Computed values

GGA-PBEsol gives the (11-20) surface of NbAlMo [P3m1] (11.3 Å film) an average DOS within approximately ±0.2 eV of the Fermi level of 0.751 states/eV per atom. LDA gives the (100) surface of tetragonal PrOCl [No. 129] (t_film = 3.9 Å) an average DOS within approximately ±0.2 eV of the Fermi level of 3.228 states/eV per atom, a spin polarization near EF of 100 % and a highest spin magnetic moment among all atomic sites of 1.895 μ_B. GGA-PBE gives the (11-20) surface of rhombohedral Li₂CdSnGe₂ [No. 160] (t_film = 8.9 Å) an average DOS within approximately ±0.2 eV of the Fermi level of 0.211 states/eV per atom. GGA-PBEsol gives the (010) surface of orthorhombic ZrTiC₂ [No. 59] (t_film = 6.8 Å) an average DOS within approximately ±0.2 eV of the Fermi level of 0.190 states/eV per atom. optB88-vdW predicts that a (001) film of LiTiO2 (about 8 Å thick) has an average DOS within approximately ±0.2 eV of the Fermi level of 0.237 states/eV per atom. GGA-PBE predicts that a (111) slab of Ni₃Fe (thickness ≈ 8 Å) has an average DOS within approximately ±0.2 eV of the Fermi level of 0.857 states/eV per atom and a highest spin magnetic moment among all atomic sites of 2.958 μ_B. GGA-PBEsol predicts that the (11-20) surface of hexagonal ZrWC₂ [No. 187] (t_film = 9.1 Å) has an average DOS within approximately ±0.2 eV of the Fermi level of 0.617 states/eV per atom. LDA gives the (110) surface of cubic NiCoAl [No. 216] (t_film = 3.9 Å) an average DOS within approximately ±0.2 eV of the Fermi level of 1.316 states/eV per atom, a spin polarization near EF of -62.77 % and a highest spin magnetic moment among all atomic sites of 1.402 μ_B. GGA-PBEsol gives the (001) surface of rock-salt LuS [Fm-3m] (10.6 Å film) (remark: doubtful: the k-mesh, or the interpolation on it, may be too coarse) an average DOS within approximately ±0.2 eV of the Fermi level of 0.458 states/eV per atom. GGA-PBE predicts that the (100) surface of orthorhombic PtPdGeSi [No. 31] (t_film = 8.9 Å) has an average DOS within approximately ±0.2 eV of the Fermi level of 0.418 states/eV per atom. GGA-PBE gives the (110) surface of tetragonal NbTaC₂ [No. 123] (t_film = 9.0 Å) an average DOS within approximately ±0.2 eV of the Fermi level of 0.426 states/eV per atom. GGA-PBE gives Ga2Al2N3P [P3m1] an average DOS within approximately ±0.2 eV of the Fermi level of 0.057 states/eV per atom, a G_VRH of 78.69 GPa, a polycrystalline Young's modulus (Hill) of 198.7 GPa, a second-order elastic constant C11 of 252.4 GPa, a second-order elastic constant C12 of 86.30 GPa and a second-order elastic constant C13 of 74.92 GPa. r²SCAN gives the (010) surface of Ni3Sn3Bi [Cm] (10.2 Å film) an average DOS within approximately ±0.2 eV of the Fermi level of 0.552 states/eV per atom. r2SCAN+SOC gives the (100) surface of β-tin-type InSb [I-4m2] (14.5 Å film) an average DOS within approximately ±0.2 eV of the Fermi level of 0.443 states/eV per atom. rev-vdW-DF2 predicts that orthorhombic MnTiS₂Br₂ [No. 25] has an average DOS within approximately ±0.2 eV of the Fermi level of 0.641 states/eV per atom, a spin polarization near EF of -5.29 % and a highest spin magnetic moment among all atomic sites of 3.717 μ_B. GGA-PBEsol predicts that trigonal LaAl₂Ge₂ [No. 164] has an average DOS within approximately ±0.2 eV of the Fermi level of 0.370 states/eV per atom. GGA-PBEsol predicts that the (10-10) surface of rhombohedral LiCd [No. 166] (t_film = 6.1 Å) (remark: doubtful) has an average DOS within approximately ±0.2 eV of the Fermi level of 0.483 states/eV per atom. PBE+D3(BJ) gives the (11-20) surface of rhombohedral Sn₄C₃Ge [No. 160] (t_film = 9.4 Å) (remark: doubtful) an average DOS within approximately ±0.2 eV of the Fermi level of 0.178 states/eV per atom. GGA-PBEsol predicts that the (110) surface of tetragonal PtNi₃Al₄ [No. 123] (t_film = 10.2 Å) has an average DOS within approximately ±0.2 eV of the Fermi level of 0.459 states/eV per atom. WC gives TiNbO4 [I-4m2] an average DOS within approximately ±0.2 eV of the Fermi level of 0.594 states/eV per atom, a spin polarization near EF of 71.76 % and a highest spin magnetic moment among all atomic sites of 0.457 μ_B. r²SCAN predicts that the (001) surface of orthorhombic Ta₂NbGe₆ [No. 21] (t_film = 20.4 Å) has an average DOS within approximately ±0.2 eV of the Fermi level of 0.533 states/eV per atom. optB88-vdW gives the (010) surface of TiTaAl4 [Amm2] (5.8 Å film) an average DOS within approximately ±0.2 eV of the Fermi level of 0.589 states/eV per atom. r²SCAN predicts that the (001) surface of monoclinic CoIr₂ [No. 15] (t_film = 10.8 Å) has an average DOS within approximately ±0.2 eV of the Fermi level of 1.129 states/eV per atom, a spin polarization near EF of -13.18 % and a highest spin magnetic moment among all atomic sites of 1.944 μ_B. GGA-PBE gives orthorhombic NbTiGe₂ [No. 65] an average DOS within approximately ±0.2 eV of the Fermi level of 0.564 states/eV per atom. r2SCAN+rVV10 predicts that the (010) surface of orthorhombic NiSi [No. 59] (t_film = 11.4 Å) has an average DOS within approximately ±0.2 eV of the Fermi level of 0.345 states/eV per atom. GGA-PBE predicts that the (001) surface of NbW2Si6 [C2/m] (9.0 Å film) has an average DOS within approximately ±0.2 eV of the Fermi level of 0.524 states/eV per atom. GGA-PBE gives the (11-20) surface of hexagonal WN [No. 187] (t_film = 7.1 Å) an average DOS within approximately ±0.2 eV of the Fermi level of 0.591 states/eV per atom. LDA gives the (010) surface of monoclinic PtPdSi₂ [No. 11] (t_film = 3.6 Å) an average DOS within approximately ±0.2 eV of the Fermi level of 0.645 states/eV per atom. LDA predicts that trigonal FeI₂ [No. 164] has an average DOS within approximately ±0.2 eV of the Fermi level of 1.264 states/eV per atom, an average band velocity magnitude at EF of 0.864 10⁵ m/s, a spin polarization near EF of -97.66 % and a highest spin magnetic moment among all atomic sites of 3.249 μ_B. In the lab, FeI2 (P-3m1) shows an ordered moment of 3.7 μB (for Fe). LDA predicts that a (11-20) slab of Zr (roughly 8 Å in thickness, outermost Zr sites occupied by Hf) has an average DOS within approximately ±0.2 eV of the Fermi level of 1.265 states/eV per atom. LDA predicts that a sheet of NbWS4 [Cm] (1 layer) has an average DOS within approximately ±0.2 eV of the Fermi level of 0.485 states/eV per atom. GGA-PBE gives the (001) surface of tetragonal TiPt₈ [No. 139] (t_film = 3.9 Å) an average DOS within approximately ±0.2 eV of the Fermi level of 1.221 states/eV per atom.